K2PdZn2Cl8 [C2/m, monoclinic] by DFT-HSE06 -> computed min. direct gap 3.376 eV
Ni2CoTaO6 [R3, rhombohedral] by r2SCAN+rVV10 -> density of states N(E) averaged over approximately EF ± 0.2 eV 0.416 states/eV per atom, spin polarization P close to the Fermi level -96.68 %, largest atomic spin magnetic moment 2.881 Bohr magnetons
Pt2Cu3Au3 [Pm, monoclinic], Pm order with 43% unlike pairs by DFT-PBEsol -> power reflection coefficient at 589 nm 68.11 %, n at 589 nm 1.724, optical extinction coefficient at a wavelength of 589 nm 3.768, optical extinction coefficient at a wavelength of 193 nm 1.620
V3Pd2Pt [P4/mmm, tetragonal], +1.6% uniaxial strain along [110] by mBEEF -> cell volume per atom 13.7 Å^3/atom
C4H24Cl2N8NiO8Se4 [P-1] by r2SCAN+rVV10 (remark: doubtful: it includes the strain energy of another functional's geometry) -> heat of formation -0.25 eV atom⁻¹
HfPtAu7 [Imm2] by DFT-r2SCAN -> B0 154 GPa
TiSn3SSe7 [P3m1, trigonal] by optB88-vdW (remark: doubtful: the gap is so narrow that the bands may be crossed or inverted) -> computed min. direct gap 0.392 eV
FePdMg2N [P4/mmm, tetragonal] by MACE-MPA-0 (machine-learned potential) -> heat of formation -0.38 eV atom⁻¹
AgCu5 [P-3m1, trigonal] by MACE-MPA-0 (machine-learned potential) -> B0 121 GPa
ordered Sc0.5Ga0.5N [P3m1, trigonal], at 3 GPa by DFT-PBEsol -> electron effective mass 0.22 m0
BaSrScRuO6 [F-43m] by DFT-HSE06 (remark: not the ground state) -> B0 167 GPa
h-tungsten trioxide [P6/mmm, hexagonal], +1.12% shear strain between [1-100] and [0001] by DFT-HSE06 -> computed bandgap energy 1.71 eV; vs measured: WO3 (hexagonal, P6/mmm): band gap = 2.74 eV (nanostructure, UV-vis diffuse reflectance)
CsInVCl6 [P312, trigonal], spins parallel by LDA+U -> net magnetization 0.33 Bohr magnetons per atom
YInTi2O7 [Imma] by evGW0@r2SCAN -> computed bandgap energy 2.80 eV
ScInSe2 [P-3m1] by DFT-PBEsol -> minimum optical phonon frequency ω_min at the Γ point (imaginary modes negative) 42.14 1/cm
Cs2KSbF6 [Fm-3m, cubic] by DFT-PBEsol -> onset of the high-absorption region (α ≥ 10/μm) 4.166 eV, power reflection coefficient at 589 nm 7.042 %, n at 589 nm 1.722, optical extinction coefficient at a wavelength of 589 nm 0.000, n at 193 nm 1.730, optical extinction coefficient at a wavelength of 193 nm 0.007